1. monoclinic ordered Ga0.375Al0.625P0.125As0.875 [#6], neutral V_Al (site 2 of 5), 32-atom cell: DFT-HSE06 theoretical widest gap in the density of states around E_F 1.744 eV, theoretical highest occupied to lowest unoccupied eigenvalue gap 0.000 eV
2. Li2O [Fm-3m], As substituting for O, 1 in 16: PBEsol+SOC theoretical widest gap in the density of states around E_F 2.758 eV, theoretical highest occupied to lowest unoccupied eigenvalue gap 0.000 eV [lab value: undoped Li2O (Fm-3m): band gap = 8.0 eV]
3. monoclinic ordered In0.25Ga0.75P0.75Sb0.25 [#6], Si_In, 1 in 4: mBEEF theoretical widest gap in the density of states around E_F 0.320 eV, theoretical highest occupied to lowest unoccupied eigenvalue gap 0.000 eV
4. rhombohedral Li2CaMgCl6 [#146]: r2SCAN+D3(BJ)-ATM theoretical widest gap in the density of states around E_F 6.480 eV, theoretical highest occupied to lowest unoccupied eigenvalue gap 6.480 eV
5. SrCu2GeSe4 [Ama2], Ga substituting for Ge, 1 in 4: DFT-HSE06 theoretical widest gap in the density of states around E_F 1.729 eV, theoretical highest occupied to lowest unoccupied eigenvalue gap 0.000 eV
6. rhombohedral Cu3P2O8 [#146], Sb_P (site 2 of 2), 1 in 4: HSEsol (remark: not the ground state; doubtful) theoretical widest gap in the density of states around E_F 2.794 eV
7. tetragonal NaBa2O6I [#139], F_O, 1 in 18: DFT-HSE06 theoretical widest gap in the density of states around E_F 1.552 eV, theoretical highest occupied to lowest unoccupied eigenvalue gap 1.517 eV, total spin moment per cell 1 μB, maximum site-projected spin moment 0.217 μB
8. monoclinic Al6P3AsSb2 [#6]: mBEEF theoretical widest gap in the density of states around E_F 1.271 eV, theoretical highest occupied to lowest unoccupied eigenvalue gap 1.271 eV
9. rhombohedral Y3Sc4N7 [#166], Sr_Y (site 1 of 2), 1 in 9: DFT-HSE06 theoretical widest gap in the density of states around E_F 0.934 eV, theoretical highest occupied to lowest unoccupied eigenvalue gap 0.000 eV
10. rhombohedral Ge2Bi2Te5 [#160], Al_Ge (site 2 of 2), 1 in 8: r2SCANh (remark: doubtful: the k-mesh, or the interpolation on it, may be too coarse) theoretical widest gap in the density of states around E_F 0.206 eV, theoretical highest occupied to lowest unoccupied eigenvalue gap 0.206 eV
11. monoclinic Ga4Al2P3Sb3 [#6], B_Ga (next to 1 P and 3 Sb), 1 in 8: r2SCANh+SOC theoretical widest gap in the density of states around E_F 0.622 eV, theoretical highest occupied to lowest unoccupied eigenvalue gap 0.622 eV
12. monoclinic ordered Rb2Cd0.5Zn0.5Sn [#12], In_Cd, 25% In: DFT-r2SCAN theoretical widest gap in the density of states around E_F 0.277 eV, theoretical highest occupied to lowest unoccupied eigenvalue gap 0.000 eV
13. monoclinic ordered In0.75Ga0.25Te0.25S0.75 [#6], neutral S_Te, 32-atom cell: DFT-HSE06 theoretical widest gap in the density of states around E_F 1.972 eV, theoretical highest occupied to lowest unoccupied eigenvalue gap 1.972 eV
14. tetragonal ordered AgIn0.5Ga0.5Te2 [#121], neutral V_Te, 32-atom cell: DFT-HSE06 theoretical widest gap in the density of states around E_F 0.807 eV, theoretical highest occupied to lowest unoccupied eigenvalue gap 0.807 eV [lab value: AgIn0.5Ga0.5Te2 (alloy, I-42d): band gap = 1.16 eV (film, 295 K, optical absorption edge)]
15. tetragonal Ga3Al3P4As2 [#115], neutral Cu_i, 24-atom cell: DFT-r2SCAN theoretical widest gap in the density of states around E_F 0.816 eV, theoretical highest occupied to lowest unoccupied eigenvalue gap 0.000 eV
16. monoclinic Ba2ZnSi2O7 [#15], Rb_Ba, 25% Rb: r2SCAN+rVV10 theoretical widest gap in the density of states around E_F 4.636 eV, theoretical highest occupied to lowest unoccupied eigenvalue gap 0.000 eV